{"formula": "Zr3C", "sg": "C2/m", "xc": "HSE06", "average volume per atom [Å3/atom]": 19.2}
{"formula": "La2YScO8", "sg": "Cm", "xc": "HSE06", "calculated E_gap [eV]": 5.27}
{"formula": "PbCdSn2Se4", "sg": "Pmmm", "xc": "r2SCAN", "remark": "without LO-TO splitting", "maximum zone-center phonon frequency (no LO-TO splitting) [cm^-1]": 149}
{"formula": "Ba2ZrTiO6", "sg": "Fm-3m", "xc": "HSE06", "theoretical density [g/cm³]": 6.227, "average distance from each atom to its closest neighbor [angstrom]": 2.174, "cell length a [angstrom]": 5.771, "unit cell dimension c [angstrom]": 14.14, "average distance from the Ba site to its 12 nearest neighbors [angstrom]": 2.886}
{"formula": "PtSnTe3S", "sg": "P3m1", "case": "-0.5% uniaxial strain along [11-20]", "xc": "rVV10", "lowest zone-center optical phonon frequency (negative if imaginary) [cm^-1]": 31.94}
{"formula": "BaPtSb2", "sg": "P2/m", "xc": "BEEF-vdW", "average volume per atom [Å3/atom]": 30.7}
{"formula": "BaAu2SnS2Se2", "sg": "C2", "xc": "PBEsol", "formation enthalpy [eV per atom]": -0.72}
{"formula": "CaV2O6", "sg": "C2/m", "xc": "evGW0@r2SCAN", "calculated lowest direct band-gap energy E_dir [eV]": 5.811}
{"formula": "Ca4Au2BiP", "sg": "P2/m", "xc": "EV93", "calculated E_gap [eV]": 0.00}
{"formula": "YScInN3", "sg": "Imm2", "case": "under biaxial strain of -1.5% in the (001) plane, other dimensions fixed", "xc": "r2SCAN", "calculated E_gap [eV]": 1.56}
{"formula": "Li3Sb", "sg": "Fm-3m", "case": "[110]–[001] shear strain: +3.6%", "xc": "HSE06", "average distance from each atom to its closest neighbor [angstrom]": 2.771, "minimum first-shell distance around Sb [angstrom]": 2.769, "maximum first-shell Sb–neighbour separation r_max [angstrom]": 2.875}
{"formula": "Y2NS", "sg": "P6_3/mmc", "case": "lattice parameters set to Sc2NS values", "xc": "HSE06", "calculated E_gap [eV]": 0.00}
{"formula": "Cs5AuSOSe", "sg": "P4mm", "xc": "HLE16", "remark": "doubtful", "m_h* (harmonic average over directions) [m₀]": 9.117}
{"formula": "Tl2LiIrCl6", "sg": "I4/m", "xc": "HSE06", "lowest zone-center optical phonon frequency (negative if imaginary) [cm^-1]": -102.5}
{"formula": "Al3BN2P2", "sg": "P-4m2", "xc": "r2SCAN", "formation enthalpy [eV per atom]": -0.88}
{"formula": "Pb3SSe2", "sg": "P-3m1", "xc": "LDA", "average volume per atom [Å3/atom]": 26.5}
{"formula": "Zr2Nb2CN3", "sg": "Cmmm", "xc": "r2SCAN", "average volume per atom [Å3/atom]": 11.6}
{"formula": "HfTiWSn", "sg": "P4mm", "xc": "r2SCAN", "ρ_0λ within the basal plane [10⁻¹⁶ Ω m²]": 19.93, "out-of-plane (c-axis) ρλ product [10⁻¹⁶ Ω m²]": 15.61}
{"formula": "MnSb2", "sg": "I4/mcm", "xc": "SCAN", "calculated E_gap [eV]": 0.00}
{"formula": "ZrAgNi4", "sg": "F-43m", "xc": "HSE06", "electronic DOS in a window of about ±0.2 eV centered on the Fermi energy [states/eV per atom]": 0.403}
{"formula": "Rb2KAu3Bi2", "sg": "R-3m", "case": "at 3 GPa", "xc": "HSE12s", "calculated E_gap [eV]": 1.20}
{"formula": "chalcostibite CuSbS2", "case": "(001) plane strained biaxially by -1.5%", "xc": "PBEsol", "remark": "without LO-TO splitting", "maximum zone-center phonon frequency (no LO-TO splitting) [cm^-1]": 351, "lab value": "CuSbS2 (orthorhombic chalcostibite, Pnma): highest zone-centre phonon 332 cm⁻¹ (film, Raman spectroscopy)"}
{"formula": "Sc2MnIr2Sn", "sg": "P-3m1", "xc": "r2SCAN+rVV10", "formation enthalpy [eV per atom]": -0.72}
{"formula": "Co2InGe2", "sg": "P-3m1", "xc": "HSE06", "average volume per atom [Å3/atom]": 14.9}